First-principles data

SiO2 in Fd-3m, +2.4% uniaxial strain along [001] / PBE+D3(BJ) / average volume per atom: 17.7 Å³/atom [measured: unstrained SiO2 (Fd-3m): volume = 15.04 Å³/atom (diffraction)]
HfGe2NbO8 in C222 / MACE-MPA-0 (machine-learned potential) / average volume per atom: 12.8 Å³/atom
MnPdGe in P-62m, FM state / r2SCAN meta-GGA / E_f: -0.42 eV per atom
Nb2Se5 in I4/mmm / MACE-MPA-0 (machine-learned potential) / average volume per atom: 40.6 Å³/atom
Ga2AlAs3 in P3m1, constrained to the Ga2AlP3 lattice / GGA-PBEsol (remark: without LO-TO splitting) / top zone-centre optical mode: 417 cm^-1
ZnTe in F-43m / PBE0 / calculated direct band gap: 2.918 eV [measured: band gap = 2.3 eV (zincblende)]
BAlN2 in P-6m2 / GGA-PBE (remark: doubtful) / harmonic mean of the directional hole effective masses: 1.238 m_e
Fe3Li in Pm-3m / PET-OMat-S (machine-learned potential) / average volume per atom: 11.6 Å³/atom
HfMo5CN5 in P3m1 / MACE-MPA-0 (machine-learned potential) / average volume per atom: 10.4 Å³/atom
CsAgF2 in R-3m / DFT-LDA / harmonic mean of the directional hole effective masses: 1.931 m_e
MoRuSi in F-43m / optB88-vdW (remark: without LO-TO splitting) / top zone-centre optical mode: 307 cm^-1
wurtzite ZnSe in P63mc / PBE+D3(BJ) / calculated energy gap: 1.28 eV [measured: band gap = 2.8 eV (wurtzite)]
LiZnP in F-43m, +2.25% uniaxial strain along [110], other dimensions held / GGA-PBEsol (remark: without LO-TO splitting) / top zone-centre optical mode: 371 cm^-1 [measured: unstrained LiZnP (F-43m): highest zone-centre phonon = 363 cm⁻¹ (Raman scattering)]
CoAgCu2Al6 in P3m1 / SevenNet-l3i5 (machine-learned potential) / arithmetic mean of the Voigt and Reuss shear moduli: 34.07 GPa / modulus of elasticity (Hill average): 92.33 GPa / C11: 163.9 GPa / C12: 95.47 GPa / C13: 75.42 GPa / C33: 141.3 GPa
Al3P2As in I-4m2 / GGA-PBE / ρ: 2.776 g/cc / avg. NN distance r_NN: 2.406 Å / lattice parameter a: 3.946 Å / c lattice constant: 16.73 Å / average nearest-neighbor distance at the 4-coordinate Al site: 2.416 Å
defect chalcopyrite ZnIn2Se4 / r2SCAN meta-GGA / lattice parameter a: 5.748 Å / c lattice constant: 11.64 Å / ρ: 5.277 g/cc / avg. NN distance r_NN: 2.511 Å / smallest first-neighbour distance of zinc: 2.473 Å / first-shell Zn bond distance (max.): 2.473 Å [measured: a = 5.711, c = 11.42 Å (defect chalcopyrite, 298 K), density = 5.44 g/cm³ (defect chalcopyrite)]
Nb2CGe in R-3m, constrained to the Nb2CSi lattice / r2SCAN meta-GGA / density of states N(E) averaged over approximately E_F ± 0.2 eV: 0.527 states/eV per atom / mean Fermi speed: 5.026 10⁵ m/s
InAlO3 in Pm-3m / GGA-PBEsol / E_f: -1.92 eV per atom
Co2Sn in P63/mmc, at 6 GPa / MACE-MPA-0 (machine-learned potential) / average volume per atom: 13.3 Å³/atom [measured: Co2Sn (P63/mmc) at ambient pressure: volume = 12.62 Å³/atom (diffraction)]
NaKNiF4 in I4mm / GGA-PBEsol / magnetization M: 0.29 μ_B/atom
Ruddlesden-Popper Sr2SnO4 in I4/mmm, biaxially strained by -0.8% in the (110) plane / r2SCAN meta-GGA / (110) out-of-plane strain: 0.631 %
InBr in Cmcm, -1% uniaxial strain along [100] / GW (G0W0@PBE) / calculated direct band gap: 2.084 eV [measured: unstrained InBr (Cmcm): smallest direct gap = 2.33 eV (2 K, polarised reflection)]
ScCo3C in Pm-3m / DFT-LDA / average volume per atom: 10.3 Å³/atom
NbMo in Cmmm / GGA-PBEsol / average volume per atom: 16.4 Å³/atom